First-principles data

- KAuSe (space group Cmcm): DFT-HSE06 calculated band gap 2.74 eV
- Na2Zn3SnAs4 (space group Cm): DFT-r2SCAN (remark: only rough, in a semimetal) ratio of the second-greatest to the greatest of the three principal plasma energies 0.72
- zinc uranate (ZnUO4) (space group Imma): DFT-HSE06 calculated band gap 3.66 eV
- Li2Te (space group P-43m): DFT-HSE06 calculated least direct gap 2.95 eV, density 3.62 g/cm³, energy above competing phases 77 meV/atom [experiment: Li2Te (fluorite, Fm-3m): density 3.39 g/cm³ (X-ray)]
- ThCN (space group C2/m): r2SCAN+rVV10 calculated least direct gap 1.95 eV
- Li2PtO3 (space group C2/m): DFT-r2SCAN volume 9.3 Å³ per atom
- L12 MnNi3: DFT-r2SCAN largest atomic moment 3.54 μB, magnetisation 1.45 T, size of the spin polarisation at Fermi level 30 % [experiment: ordered moment 3.18 μB (powder, for Mn, ordered, W = 0.905, neutron diffraction), saturation magnetisation 1.13 T (aged for maximum atomic ordering, approximate value)]
- MgNb2O6 (space group Pbcn): DFT-HSE06 calculated least direct gap 5.20 eV [experiment: optical gap 4.2 eV (single crystal, 15 K, optical absorption edge)]
- AcPdH3 (space group Pm-3m): DFT-PBEsol logarithmic mean energy of the phonons that couple 19.3 meV, product of λ and the phonons' mean square energy 737 meV²
- RbIF2 (space group C2/m): r2SCAN+rVV10 density 4.16 g/cm³, cohesive energy 3.04 eV/atom
- K3Li3Be5F16 (space group P-1): r2SCAN+rVV10 formation energy -3.35 eV per atom
- LiCdAsS3 (space group Cc): DFT-r2SCAN formation energy -0.72 eV per atom
- AgS2 (space group Pnnm): DFT-r2SCAN calculated band gap 0.00 eV
- Li2AlBS4 (space group I-4): r2SCANh volume 17.3 Å³ per atom
- Cs2Te2S (space group P21): r2SCAN+rVV10 volume 40.4 Å³ per atom
- ZrNiP8 (space group P-31c): DFT-r2SCAN calculated band gap 0.00 eV
- Zr5AlSb2 (space group I4/mcm): r2SCAN+rVV10, from the Fermi surface mean plasma frequency 2.74 eV
- CdIn4I2Br4 (space group P4/mnc): DD-RSH-CAM with spin-orbit coupling calculated excess of the least direct gap over the band gap by DD-RSH-CAM 0.00 eV
- RaNi2Ge (space group P63/mmc): DFT-r2SCAN volume 21.4 Å³ per atom
- NaSbTe2 (space group R-3m), temperature: 600, carriers: holes, doping: 19: DFT-PBEsol speed of longitudinal sound 3.2 km/s
- LiTi2N3 (space group Cmcm): DFT-r2SCAN formation energy -1.57 eV per atom
- Rb2W4O13 (space group Pbcm): DFT-r2SCAN volume 14.5 Å³ per atom
- CsZnF3 (space group Pm-3m): DFT-r2SCAN static dielectric constant 9.6
- lithium orthoniobate (Li3NbO4) (space group Pmn21): DFT-HSE06 calculated band gap 6.86 eV